Computed values

cubic perovskite barium zirconate, +2.4% biaxial strain in the (110) plane by PW91 → volume 15.6 A^3/atom [experiment: unstrained BaZrO3 (Pm-3m): volume 14.73 Å³/atom (diffraction)]
gallium telluride (Ga3Te) [Fm-3m, no. 225] by PW91 → ΔHf 0.10 eV/atom
Cr3Si-type trimolybdenum silicide by PBE (remark: doubtful) → mean density of states in a window of roughly ±0.2 eV centred on EF 0.432 states/eV per atom
GeSiO4 [Cmmm], -1% biaxial strain in the (100) plane by RPBE → volume 9.0 A^3/atom
MoWS3Se [P3m1, no. 156], +3% uniaxial strain along [1-100] by PBE+D3(BJ) → length of lattice vector a 3.249 angstrom, cell length c 24.44 angstrom, ρ 6.885 g/cm3, mean nearest-neighbor separation 2.426 angstrom, shortest bond length from W to its first coordination sphere 2.406 angstrom, largest W–ligand distance in the first coordination shell 2.548 angstrom
PbSiBi2 [P3m1, no. 156] by r2SCAN (remark: doubtful: it includes the strain energy of another functional's geometry) → ΔHf 0.39 eV/atom
V4HCl [P-1, no. 2] by r2SCAN (remark: doubtful: it includes the strain energy of another functional's geometry) → ΔHf 0.01 eV/atom
Hf-Nb compound Hf3Nb4 [Fmm2, no. 42], -1.5% uniaxial strain along [010] by PET-OMat-S (machine-learned potential) → E_strain 1.176 meV per atom, applied uniaxial stress (σ > 0 for tension) -1.232 GPa
CaGa2 [P63/mmc] by r2SCAN → lowest optical phonon frequency at Γ (imaginary shown as negative) 107.5 1/cm
In3Ga2PSb4 [R3m] by PBE → ΔHf -0.13 eV/atom
ordered SnS0.6Se1.4 [Cm, no. 8], +2.4% biaxial strain in the (010) plane by PBE+D3(BJ) (remark: doubtful) → directionally averaged hole effective mass (harmonic mean) 0.380 m₀
Ag2MgSiSe4 [I-4, no. 82] by MACE-MPA-0 (machine-learned potential) → B0 47 GPa
InGa5Te6, sheet, -2.4% biaxial strain in its plane by PBE0@PBE → calculated smallest direct gap 2.664 eV
HfW2ZrN2 [P4mm] by SevenNet-0 (machine-learned potential) (remark: doubtful: it relaxed to a cell whose proportions differ from the given one's by over 8%) → volume 13.9 A^3/atom
hexagonal gallium phosphide by PBEsol → ρ 4.157 g/cm3, mean nearest-neighbor separation 2.353 angstrom, length of lattice vector a 3.834 angstrom, cell length c 6.320 angstrom, mean distance between the phosphorus site and the 4 closest atoms 2.355 angstrom [experiment: GaP (P63mc): a = 3.839, c = 6.34 Å (nanostructure, powder X-ray diffraction); GaP (zincblende, F-43m): density 4138 kg/m³ (298 K)]
TiGeO4 [F-43m, no. 216], on the lattice of SiGeO4 by HSE06 → calculated smallest direct gap 6.986 eV